First-principles data

When Hf2ZrN4 [Cmcm] is calculated with r2SCAN, the volume is 12.0 A^3/atom.

When Na2B12H12 [P21/c] is calculated with r2SCAN, the volume is 9.8 A^3/atom. Experimentally, Na2B12H12 (P21/c) has a volume of 10.06 Å³/atom (293 K, diffraction).

When thallium bismuth fluoride (TlBi2F7) [Cmmm] is calculated with r²SCAN+rVV10, the volume is 18.7 A^3/atom.

We ran r2SCAN on PaPd2Sn intermetallic [Fm-3m] and found that its volume is 20.0 A^3/atom.

We ran r2SCAN on HfNiGa intermetallic [P-62m] and found that its volume is 15.1 A^3/atom.

We ran r2SCAN on Nb3Fe5Co3Al [P3m1] and found that its volume is 13.1 A^3/atom.

We ran r2SCAN on YMoB4 [Pbam] (no spin) and found that its volume is 10.6 A^3/atom. In the lab, YMoB4 (Pbam) shows a volume of 10.51 Å³/atom (diffraction).

We ran r2SCAN on orthorhombic CeVO3 and found that its volume is 11.9 A^3/atom. Experiment gives it a volume of 11.87 Å³/atom (diffraction).

When calcium aluminum antimonide (Ca5Al2Sb6) [Pbam] is calculated with r²SCAN+rVV10, the volume is 28.9 A^3/atom.

We ran r2SCAN on magnesium aluminum sulfide (MgAl2S4) [I-4] and found that its volume is 22.1 A^3/atom. Measurements on MgAl2S4 (Pnma) find a volume of 19.10 Å³/atom (diffraction).

When zirconium copper oxide (Zr3Cu3O) [Fd-3m] is calculated with r2SCAN, the volume is 14.8 A^3/atom.

We ran r²SCANh on Ni5O6 [C2/m] and found that its volume is 9.4 A^3/atom.

When strontium cobalt gallium silicide (Sr2Co4GaSi3) [P4mm] is calculated with PBEsol, the volume is 16.2 A^3/atom.

When iron oxide (Fe4O5) [Cmcm] is calculated with r²SCAN+U, the volume is 10.0 A^3/atom. Experimentally, it has a volume of 9.94 Å³/atom (diffraction).

We ran r²SCAN+U on sodium chromium fluoride (Na2CrF4) [P21/c] and found that its volume is 12.6 A^3/atom. When Na2CrF4 (P21/c) is measured, the volume is 12.92 Å³/atom (diffraction).

We ran r2SCAN on spinel ZnGa2O4 [Fd-3m] and found that its volume is 10.3 A^3/atom.

When manganese cobalt boride (MnCoB3) [Cmcm] is calculated with r2SCAN, the volume is 7.7 A^3/atom.

When sodium vanadium oxide (NaV3O7) [P1] is calculated with HSE06, the volume is 12.7 A^3/atom.

When Ti3V2Ge3 [P63/mcm] is calculated with r2SCAN, the volume is 15.2 A^3/atom.

When MnFeAl [P-3m1] (no spin) is calculated with r2SCAN, the volume is 11.1 A^3/atom.

When CuGeSiP3 [Cc] is calculated with r2SCAN, the volume is 18.5 A^3/atom.

We ran r2SCAN on silver molybdenum oxide (Ag2MoO4) [Fd-3m] and found that its volume is 14.4 A^3/atom. Measurements on it find a volume of 14.45 Å³/atom (298 K, diffraction).

When α′-Ga2S3 [Cc] is calculated with HSEsol, the volume is 21.3 A^3/atom. In experiments on it, the volume is 21.34 Å³/atom (294 K, diffraction).

We ran r2SCAN on MoSi2-type Ti2Zn [I4/mmm] and found that its volume is 16.1 A^3/atom.